Simulation summary

Formula & Space group & Case & Functional & Remark & Result & measured \\
\hline
CsPbCl2Br & P4/mbm & (100) surface, 7.7 Å film & r2SCAN+D3(BJ) & - & VBM depth below vacuum 6.26 eV & - \\
MnPt$_{3}$(0001) slab & P6$_{3}$/mmc & 6.7 Å thick film & DFT (r2SCAN) & - & ⟨d$_{NN}$⟩ 2.735 Å; geometric slab thickness excluding atomic radii 4.661 Å; shortest interatomic distance 2.714 Å & - \\
Li3AlGa2O6 & Cm & (010) surface, 9.2 Å film & HSE12 & - & calculated band gap E$_{g}$ 4.05 eV & - \\
Au$_{3}$CuSn$_{4}$ & P-3m1 & neutral Au monovacancy ($\mathrm{V_{Au}}$) (site 3 of 4), 48-atom simulation cell & SOGGA11 & - & density of states within about 0.4 eV of the Fermi energy 0.357 states/eV per atom & - \\
Hg2Mg4SSe5 & Cm & - & hybrid DFT (HSE06) & - & mean nearest-neighbour (NN) distance of magnesium for a coordination number of 4 2.567 Å & - \\
Ti$_{3}$Ru$_{2}$Sn$_{3}$ & P-62m & neutral Sn-on-Ru antisite defect ($\mathrm{Sn_{Ru}}$), 24-atom simulation cell & v2-sregTM & - & density of states within about 0.4 eV of the Fermi energy 0.650 states/eV per atom & - \\
In$_{3}$Ga$_{4}$PAs$_{6}$ & P1 & neutral Ga monovacancy ($\mathrm{V_{Ga}}$) (site 4 of 4), pure-element reservoirs, 28-atom supercell & r2SCAN+rVV10 & - & formation energy E$_{f}$ 3.61 eV & - \\
W3MoS3Te5 & P1 & P substituting for S (site 3 of 3), 1 in 6 & hybrid DFT (HSE06) & - & calculated HOMO-LUMO gap 0.000 eV & - \\
BaMg$_{2}$Ga$_{6}$ & Immm & - & DFT-PBEsol & - & density of states within about 0.2 eV of the Fermi energy 0.328 states/eV per atom; shear modulus (VRH average) 29.36 GPa; E$_{VRH}$ 73.48 GPa; Poisson's ratio ν$_{H}$ in the Hill approximation 0.251; polycrystalline P-wave velocity 4.130 km/s; speed of sound (shear waves, polycrystal) 2.380 km/s & - \\
stannite-type copper zinc tin selenide & - & B-on-Sn substitution ($\mathrm{B_{Sn}}$), substituted fraction x = 1/4 & DFT (r2SCAN) & - & substitution energy E$_{sub}$ 1.39 eV & - \\
layered LiRhO$_{2}$ & - & - & DFT (r2SCAN) & - & lattice parameter a 3.040 Å; c 14.09 Å; calculated density 6.266 g/cc; ⟨d$_{NN}$⟩ 2.087 Å; shortest interatomic distance 2.061 Å & a = 3.018, c = 14.2 Å (powder) \\
W$_{2}$Mo$_{2}$Co(010) slab & Cm & 6.3 Å thick film & DFT (r2SCAN) & - & work function Φ 3.80 eV & - \\
MgHgTe2 & C2/c & - & DFT (r2SCAN) & - & ΔH$_{f}$ -0.56 eV per atom & - \\
RhAsTe & - & (001) film, about 12 Å thick, with Sb for the outermost As & hybrid DFT (HSE06) & - & E$_{vac}$ − E$_{CBM}$ 4.49 eV & - \\
VCrIrSi(110) slab & F-43m & 4.1 Å thick film & DFT-PBEsol & doubtful & surface energy 2.36 J/m^2 & - \\
LaRuFeSi$_{2}$(100) slab & I-4m2 & 4.1 Å thick film & DFT-PBEsol & - & ⟨d$_{NN}$⟩ 2.432 Å; geometric slab thickness excluding atomic radii 2.803 Å; shortest interatomic distance 2.313 Å & - \\
Ca$_{2}$Zn$_{2}$SiGe & P-6m2 & - & rMS-RPBEl & doubtful: the average over energy may be far from the value at the Fermi level itself, and can even change the other way & density of states within about 0.4 eV of the Fermi energy 0.260 states/eV per atom & - \\
Ga$_{4}$Al$_{3}$N$_{3}$P$_{4}$ & Cm & C-on-N substitution ($\mathrm{C_{N}}$) (next to 4 Al), substituted fraction x = 1/9 & r2SCAN+D3(BJ)-ATM & doubtful & total magnetic moment per cell 0.000 μ_B; maximum spin magnetic moment on a single atom 0.000 μ_B & - \\
MgHgZn$_{3}$Te$_{5}$ & Cm & neutral Mg-on-Zn antisite defect ($\mathrm{Mg_{Zn}}$) (site 3 of 3), pure-element reservoirs, 30-atom supercell & DFT (r2SCAN) & - & formation energy E$_{f}$ -0.96 eV & - \\
Ti$_{2}$PtCuAl$_{2}$ & P-6m2 & - & MS-PBEl & - & density of states within about 0.4 eV of the Fermi energy 0.792 states/eV per atom & - \\
KNaTeBr$_{6}$ & P312 & neutral native Na interstitial ($\mathrm{Na_{i}}$), pure-element reservoirs, 27-atom supercell & DFT-PBEsol & - & formation energy E$_{f}$ -1.57 eV & - \\
Cu$_{8}$Sb & - & film, in (110) orientation,, t ≈ 11 Å, outermost Cu atoms replaced with Au & MS1 & doubtful & density of states within about 0.2 eV of the Fermi energy 0.322 states/eV per atom & - \\
Mn$_{2}$ZnC(11-20) slab & R-3m & 4.2 Å thick film & hybrid DFT (HSE06) & - & net magnetization 1.62 μ_B/atom & - \\
Ir$_{3}$RhIn$_{4}$ & I4/mmm & - & DFT-PBEsol & - & density of states within about 0.4 eV of the Fermi energy 0.478 states/eV per atom & - \\